Calculated properties

Compound; Symmetry; System; Method; Theoretical band gap E_g [eV]; experiment
MoP; P-6m2; -2.4% biaxial strain in the (0001) plane; AM05; 0.0; unstrained MoP (P-6m2): band gap = 0 eV (a metal, no gap)